{"formula": "tetragonal Cr3P", "sg": "I-4", "xc": "PBEsol", "enthalpy of formation [eV per atom]": -0.41, "expt.": "formation enthalpy = -184.2 kJ/mol (powder, 298.15 K, Knudsen effusion and DSC)"}
{"formula": "orthorhombic Ag2NiF4", "sg": "Pbam", "xc": "r2SCAN", "K0 [GPa]": 75}
{"formula": "tetragonal Sr3Fe2O5Br2", "sg": "I4/mmm", "xc": "r2SCAN+U+rVV10", "computed difference between the minimum direct gap and the fundamental band gap of the freestanding monolayer [eV]": 0.02, "depth of the highest occupied state below the vacuum level in an isolated layer [eV]": 6.43, "ΔE_vac across an isolated layer [eV]": 0.00, "computed bandgap difference ΔEg (isolated layer minus bulk crystal) [eV]": 0.00, "net sheet magnetisation of a free-standing layer [μB per nm²]": 0}
{"formula": "ZnZrF6", "sg": "Fm-3m", "case": "(100) surface", "xc": "r2SCAN", "IP [eV]": 9.94}
{"formula": "monoclinic MnFeP2", "sg": "P21/m", "xc": "r2SCAN", "total magnetic moment per atom [μB/atom]": 0.00}
{"formula": "Hg2Zn2TeS3", "sg": "C2", "xc": "r2SCAN+rVV10", "ρ [g/cm³]": 6.48, "energy relative to the most stable decomposition products [meV/atom]": 88, "cohesive energy Ec [eV per atom]": 2.57}
{"formula": "monoclinic Zr2S3", "sg": "C2/m", "xc": "r2SCAN", "enthalpy of formation [eV per atom]": -1.87}
{"formula": "(101) orthorhombic Sc2Rh3Au3 surface", "sg": "Pmmm", "xc": "r2SCAN", "surface energy [J m⁻²]": 1.85}